Calculated properties

Calculations on a Sn-on-P substitution (next to 1 Al and 3 Ga) in Ga₂AlP₂As (space group P3m1, #156) (25% Sn) with B3LYP (remark: doubtful) yield a net μ_spin per cell of 0.000 μ_B and a maximum spin magnetic moment on a single atom of 0.000 μ_B.
With vdW-DF-cx, we obtain for CoSBr (space group Pmmn) a DOS near EF (about ±0.2 eV) of 0.295 states/eV per atom.
With PBEsol, we obtain for Pt4Al2P3I3 (space group P3m1) a D_calc of 8.836 g/cm³, a mean nearest-neighbour (NN) spacing of 2.465 Å, a lattice parameter along the a axis of 7.235 Å and a mean nearest-neighbour (NN) distance of aluminum for a coordination number of 3 of 2.559 Å.
With LDA (VWN), we obtain for WS₂ (space group P6₃/mmc, #194) an effective mass of electrons of 0.48 m₀.
With HSE06@PBE, we obtain for the (112̄0) surface plane of Na₂PdC₂ (space group P3̄m1, #164) (8.9 Å film) a computed electronic band gap of 1.64 eV. In the lab, bulk Na2PdC2 (P-3m1) shows a smallest direct gap of 2.09 eV (powder, diffuse reflectance).
With PBE, we obtain for a neutral O monovacancy (site 2 of 4) in Hf₂TiSiO₈ (space group Cmm2, #35) (24-atom cell) an average outward displacement of the defect's nearest neighbors of 0.321 Å and a maximum displacement of a host atom from its unrelaxed position of 0.466 Å.
With r2SCAN+D4, we obtain for the (101̄0) surface plane of In₆AsP₂Sb₃ (space group P31m, #157) (13.4 Å film) (remark: doubtful: it includes the strain energy of another functional's geometry) a surface energy γ of 0.47 J/m2.
With PBEsol, we obtain for the (112̄0) surface plane of Al₂NP (space group R3m, #160) (8.6 Å film) a mean nearest-neighbour (NN) spacing of 1.984 Å, a slab thickness between the outermost nuclei of 7.987 Å and a shortest interatomic distance d_min of 1.814 Å.